First-principles data

Within DFT (LDA), strontium hafnate (R3m) is found to have a volume per atom of 14 Å3/atom.
Within DFT-PBEsol, TaVO5 (P2_1/m) (-1.2% biaxial strain parallel to (001)) is found to have a volume per atom of 13 Å3/atom. Experiment gives unstrained TaVO5 (Pnma) a volume of 16.19 Å³/atom (diffraction).
NaMnAs (P4/nmm) was studied in DFT (r2SCAN), where its volume per atom equals 21 Å3/atom. As measured, NaMnAs (P4/nmm) has a volume of 20.87 Å³/atom (diffraction).
Within PBE+D3(BJ), InGaSe2 (P-3m1) is found to have a volume per atom of 27 Å3/atom.
beta-Ge3N4 (P63/m) (-0.5% biaxial strain in the (0001) plane) was studied in PET-OMAD-S (machine-learned potential), where its volume per atom equals 12 Å3/atom.
Within MACE-MPA-0 (machine-learned potential), bismuth antimonide (Fm-3m) is found to have a volume per atom of 33 Å3/atom.
MgSnO3 (I4/mcm) was studied in SevenNet-0 (machine-learned potential), where its volume per atom equals 12 Å3/atom.
TiWRuAl2 (I4mm) was studied in DFT (r2SCAN), where its volume per atom equals 15 Å3/atom.
Cs2HgGeBr6 (P4/mmm) was studied in SevenNet-l3i5 (machine-learned potential), where its volume per atom equals 36 Å3/atom.
Within DFT-PBEsol, Pb2ZrHfO6 (Pmm2) is found to have a volume per atom of 14 Å3/atom.
HfZr2NbSe8 (R3m) (external pressure of 4 GPa) was studied in DFT-PBEsol, where its volume per atom equals 20 Å3/atom.
Within DFT-PBE, marcasite iron disulfide (Pnnm) is found to have a volume per atom of 14 Å3/atom. In the lab, it shows a volume of 13.61 Å³/atom (diffraction).
Hf3ZrO8 (P1) was studied in MACE-MPA-0 (machine-learned potential), where its volume per atom equals 11 Å3/atom.
Within DFT-PBEsol, AlVS4 (I-4) is found to have a volume per atom of 22 Å3/atom.
Within DFT-PBEsol, orthorhombic indium monosulfide (relaxed from P21/c) is found to have a volume per atom of 23 Å3/atom. As measured, it has a volume of 23.29 Å³/atom (diffraction).
CSi7 (Amm2) (-0.5% uniaxial strain along [010]) was studied in DFT-PBEsol, where its volume per atom equals 17 Å3/atom.